First-principles data

Compound, Symmetry, System, Theory, Remark, Result
SrZrGeO5, C2/c, -, DFT-r2SCAN, -, O vacancy formation energy E_vac at the surface 3.18 eV
NaTlBi, "Pnma, no. 62", -, r²SCAN+rVV10, -, compression modulus 23 GPa
Zn₂SnSiAs₄, "I4̄, no. 82", -, HSEsol, -, formation enthalpy -0.26 eV/atom
CaLu₇Bi₈O₃₂, "P1, no. 1", -, B3LYP, with spin-orbit coupling, E_hull (compound itself excluded from the hull) 94 meV atom⁻¹
AgAlO2, Pna21, -, DFT-r2SCAN, -, density 5.44 g cm⁻³; E_hull (compound itself excluded from the hull) 83 meV atom⁻¹; E_coh 5.13 eV/atom
P4S5, P21/m, -, r²SCAN+rVV10, no self-trapped carrier was found, EST (hole) 0.00 eV
Sc₂TiN₃, "I4/mmm, no. 139", -, DFT-r2SCAN, 100% if the elements aren't told apart, fractional area of the dominant set of symmetry-equivalent faces on the Wulff polyhedron 66 %
Cs₃GeSe₃, "C2/c, no. 15", -, DD-RSH-CAM with spin-orbit coupling, -, calculated difference between the lowest direct and fundamental band gaps (E_dir − Eg) in DD-RSH-CAM 0.02 eV
Mg₄ZnO₅, "C2/m, no. 12", -, "a hybrid's calculation of manganese's light (HSE06 ΔSCF on r²SCAN+U's structure, scaled to measurement)", -, Mn²⁺ emission energy 1.65 eV
Mg₄HfN₄, "P1̄, no. 2", -, DFT-r2SCAN, -, total magnetic moment per atom 0.00 Bohr magnetons per atom
Ag₄In₄WO₄(SeO₄)₇, "Cm, no. 8", (100) surface, DFT-r2SCAN, -, specific surface energy 0.39 J/m²
Chevrel-phase Mo₃S₄, -, (213̄1) surface, DFT-r2SCAN, -, specific surface energy 0.54 J/m²
Y₂OBr₂, "C2/m, no. 12", -, r²SCAN+rVV10, -, formation enthalpy -2.51 eV/atom
MnAl₂Si, "P6₃/mmc, no. 194", -, DFT-r2SCAN, -, compression modulus 132 GPa
Sr₄Pd₃Zn, "Pmm2, no. 25", -, r²SCAN+rVV10, -, volume per atom 27.8 Å³/atom
Zr₅RuSb₃, "P6₃/mcm, no. 193", -, DFT-r2SCAN, -, shear modulus 40 GPa; Young's modulus of elasticity 109 GPa
BiHgO₃, "R3, no. 146", -, DFT-HSE06, -, calculated direct band gap 2.14 eV
cation-ordered orthorhombic ZnTiN₂, -, In_Ti center, "r²SCAN, against HSE06's band edges", -, defect donor level below the conduction band edge 3.01 eV; defect acceptor level above the valence band edge 0.53 eV; depth of the deepest CTL from the closest band edge 0.53 eV
Pd₅InP, "P4/mmm, no. 123", (102) surface, DFT-r2SCAN, -, specific surface energy 1.54 J/m²
HgCdTeS, "R3m, no. 160", -, DFT-HSE06, -, calculated E_gap 0.31 eV
FeIr, P-6m2, -, DFT-r2SCAN, -, mean formation energy of a set of vacancies 1.46 eV
W₇Mo, "R3̄m, no. 166", -, DFT-r2SCAN, -, shear modulus 158 GPa; Young's modulus of elasticity 406 GPa
Pd2Te, Pnma, -, RPBE, -, Ead of O using RPBE 2.142 eV; DFT-RPBE OOH adsorption energy 4.03 eV; difference in adsorption energy (O minus OOH) calculated with the RPBE functional -1.89 eV
Tl₄P₂O₇, "P3̄m1, no. 164", -, DFT-r2SCAN, -, calculated E_gap 3.23 eV
La₃Zn₄Ga₄, "Immm, no. 71", (107) surface, DFT-r2SCAN, -, specific surface energy 1.06 J/m²
Li₂AgSn, "F4̄3m, no. 216", (210) surface, DFT-r2SCAN, -, specific surface energy 0.87 J/m²
NaNbS2, P63/mmc, -, r²SCAN+rVV10, -, formation enthalpy -1.45 eV/atom
Ba₁₁In₆O₃, "I4/mcm, no. 140", (110) surface, DFT-r2SCAN, -, specific surface energy 0.53 J/m²
Sr₃B₂S₆, "R3̄c, no. 167", -, "an estimate of Ce³⁺'s light (r²SCAN+U ΔSCF and a learned potential's force constants, scaled to measurement)", -, est. Ce(III) 5d-to-4f transition energy in emission 2.79 eV
K₂ZnGe₂O₆, "C222₁, no. 20", -, DD-r²SCANH with spin-orbit coupling, -, calculated E_gap 6.91 eV
Au₆Zn₈Sn, "R3̄, no. 148", "(123̄2) surface, slab: large", the study of adsorption in BEEF-vdW (on RPBE's structures), -, BEEF-vdW ensemble uncertainty in the Cl adsorption energy 0.15 eV; BEEF-vdW ensemble standard deviation of the OH adsorption energy 0.17 eV; standard deviation of E_ads(Cl) − E_ads(OH) over the BEEF-vdW ensemble 0.08 eV
RbNbSBr₄, "P4/n, no. 85", -, DFT-r2SCAN, -, compression modulus 10 GPa